| formula | symmetry | case | functional | remark | result | measured |
|---|---|---|---|---|---|---|
| trigonal ordered InSe₀.₇₅S₀.₂₅ | P3m1, #156 | - | r2SCAN+D3(BJ) | - | calculated minimum direct band gap 0.942 eV | - |
| SrZrCO | P3m1 | - | MACE-MPA-0 (machine-learned potential) | - | lowest Γ-point phonon frequency excluding acoustic modes (imaginary reported as negative) 91.19 cm⁻¹ | - |
| Sc2O3 | R-3 | - | DFT-PBEsol | - | atomic volume 12.1 Å^3/atom | Sc2O3 (Ia-3): volume 11.89 Å³/atom (296 K, diffraction) |
| monoclinic titanium ruthenium oxide (TiRuO₄) | P2₁/c, #14 | +1% biaxial strain in the (010) plane | DFT-PBE | - | longest O bond length in the first coordination shell 2.079 Å; ε⊥ (normal to the (010) plane) -0.918 % | - |
| cubic cesium sodium nickel fluoride (CsNaNiF₆) | F4̄3m, #216 | - | MACE-MPA-0 (machine-learned potential) | - | atomic volume 17.5 Å^3/atom | - |
| tetragonal magnesium zirconium tin oxide (Mg₂ZrSnO₆) | P4/mmm, #123 | - | DFT (LDA) | - | lowest Γ-point phonon frequency excluding acoustic modes (imaginary reported as negative) -309.5 cm⁻¹ | - |
| rhombohedral Cd1 S3 Se2 Zn4 | R3m, #160 | - | PET-MAD-S 1.6 (machine-learned potential) | - | Voigt–Reuss–Hill shear modulus 27.29 GPa; isotropic Young's modulus in the Voigt–Reuss–Hill (VRH) scheme 71.89 GPa; C11 103.0 GPa; C12 48.52 GPa; C13 40.24 GPa; C33 125.7 GPa | - |
| cubic gallium(III) nitride | - | on the lattice of AlN | GW (G0W0@PBE) | - | calculated minimum direct band gap 3.590 eV | unstrained GaN (zincblende, F-43m): band gap 3.3 eV (low temperature) |
| monoclinic zinc cadmium gallium selenide (ZnCdGa₄Se₈) | C2, #5 | on the lattice of ZnCdAl4Se8 | DFT-PBEsol | - | electron effective mass 0.13 mₑ | - |
| Cd3S2Se | P-3m1 | +1.5% biaxial strain in the (10-10) plane | PBEsol+SOC | doubtful: it includes the strain energy of another functional's geometry | strain energy Es 4.166 meV/atom | - |
| D022 titanium trialuminide | - | -2.4% uniaxial strain along [110] | DFT-r2SCAN | - | atomic volume 15.3 Å^3/atom | - |
| hexagonal B1 N2 Sc1 | P6̄m2, #187 | - | rev-vdW-DF2 | - | E_f -0.10 eV atom⁻¹ | - |